{"compound": "orthorhombic B2 C1 Si1 Zn1", "space_group": "Pmn21, No. 31", "system": "at 4.5 GPa", "method": "PET-OMat-S (machine-learned potential)", "remark": "doubtful: it relaxed to a cell whose proportions differ from the given one's by over 8%", "V/N [Å^3/atom]": 11.9}
{"compound": "trigonal Al3 N2 Sb1", "space_group": "P3m1, No. 156", "method": "GGA-PBE", "V/N [Å^3/atom]": 15.7}
{"compound": "AlN", "space_group": "Fm-3m", "measured": "AlN (P63mc): volume = 10.43 Å³/atom (diffraction)", "method": "GGA-PBEsol", "V/N [Å^3/atom]": 8.3}
{"compound": "orthorhombic zirconium germanate", "space_group": "Pmc21, No. 26", "measured": "ZrGeO4 (I41/a): volume = 10.41 Å³/atom (diffraction)", "method": "rigid-ion Morse (force field)", "remark": "doubtful: it relaxed to a cell whose proportions differ from the given one's by over 8%", "V/N [Å^3/atom]": 11.5}
{"compound": "MoSi2-type Hf2Cu", "space_group": "I4/mmm, No. 139", "system": "-0.8% biaxial strain in the (001) plane", "measured": "unstrained Hf2Cu (I4/mmm): volume = 18.64 Å³/atom (diffraction)", "method": "GGA-PBEsol", "V/N [Å^3/atom]": 17.9}
{"compound": "tetragonal zirconium oxysulfide", "space_group": "P-4m2, No. 115", "measured": "ZrOS (P213): volume = 15.40 Å³/atom (diffraction)", "method": "GGA-PBE", "remark": "doubtful: it relaxed to a cell whose proportions differ from the given one's by over 8%", "V/N [Å^3/atom]": 21.4}
{"compound": "rhombohedral K1 N2 O8 Sb1", "space_group": "R-3, No. 148", "method": "PET-OMat-S (machine-learned potential)", "V/N [Å^3/atom]": 12.3}
{"compound": "orthorhombic Co1 Ni3 Si8", "space_group": "Cmmm, No. 65", "system": "-1% uniaxial strain along [001]", "method": "CHGNet 0.3.0 (machine-learned potential)", "V/N [Å^3/atom]": 13.1}
{"compound": "tetragonal Al2 In1 N4 Y1", "space_group": "P-42m, No. 111", "method": "PET-OMat-S (machine-learned potential)", "V/N [Å^3/atom]": 13.7}
{"compound": "tetragonal Hf1 O2 Pb1 S1", "space_group": "P4/mmm, No. 123", "system": "at 12 GPa", "method": "PET-OMAD-S (machine-learned potential)", "V/N [Å^3/atom]": 15.7}
{"compound": "monoclinic Li4 Mn3 Nb3 O16 Te2", "space_group": "Cm, No. 8", "system": "+2.4% uniaxial strain along [010]", "method": "r²SCAN", "remark": "not the ground state", "V/N [Å^3/atom]": 12.5}
{"compound": "tetragonal Al1 Fe2 W1", "space_group": "I4/mmm, No. 139", "method": "PET-OMat-S (machine-learned potential)", "remark": "doubtful", "V/N [Å^3/atom]": 12.5}
{"compound": "monoclinic Ge2 Mo1 Si2 W1", "space_group": "Cm, No. 8", "method": "GGA-PBE", "V/N [Å^3/atom]": 14.5}
{"compound": "monoclinic Ge1 Sb4 Si2", "space_group": "P21/m, No. 11", "method": "PET-OMAD-S (machine-learned potential)", "V/N [Å^3/atom]": 31.3}
{"compound": "La2ReO5", "space_group": "I4/m", "system": "-1% uniaxial strain along [110]", "method": "PET-OMAD-S (machine-learned potential)", "V/N [Å^3/atom]": 15.2}
{"compound": "cubic Au1 In1 Li2", "space_group": "F-43m, No. 216", "system": "at 5 GPa", "measured": "Au1 In1 Li2 (F-43m) at ambient pressure: volume = 16.90 Å³/atom (diffraction)", "method": "GGA-PBE", "V/N [Å^3/atom]": 16.3}
{"compound": "rock-salt lithium bromide", "system": "at 3 GPa", "measured": "LiBr (Fm-3m) at ambient pressure: volume = 20.81 Å³/atom (diffraction)", "method": "r²SCAN", "V/N [Å^3/atom]": 18.7}
{"compound": "orthorhombic ordered W0.5Mo0.5O2", "space_group": "Cmmm, No. 65", "system": "+0.75% uniaxial strain along [010]", "method": "r²SCAN", "V/N [Å^3/atom]": 11.0}
{"compound": "h-boron nitride", "system": "-2% biaxial strain in the (0001) plane", "measured": "unstrained BN (P63/mmc): volume = 9.04 Å³/atom (diffraction)", "method": "rev-vdW-DF2", "V/N [Å^3/atom]": 8.6}
{"compound": "hexagonal Al2 Ca1", "space_group": "P6/mmm, No. 191", "system": "started as P6/mmm", "measured": "Al2 Ca1 (Fd-3m): volume = 21.49 Å³/atom (diffraction)", "method": "vdW-DF-cx", "V/N [Å^3/atom]": 22.2}
{"compound": "orthorhombic ordered Ta0.5Nb0.5P", "space_group": "Imm2, No. 44", "system": "-1% biaxial strain in the (010) plane", "method": "PET-MAD-S 1.6 (machine-learned potential)", "V/N [Å^3/atom]": 15.7}
{"compound": "tetragonal ordered PbS0.5Se0.5", "space_group": "P4/nmm, No. 129", "method": "SevenNet-l3i5 (machine-learned potential)", "V/N [Å^3/atom]": 28.6}
{"compound": "monoclinic Ge1 O8 Si2 Zr1", "space_group": "C2/m, No. 12", "system": "+1.6% biaxial strain in the (001) plane", "method": "r²SCAN", "V/N [Å^3/atom]": 9.5}
{"compound": "Ti4GeSi7", "space_group": "C2", "method": "PET-OMat-S (machine-learned potential)", "V/N [Å^3/atom]": 14.4}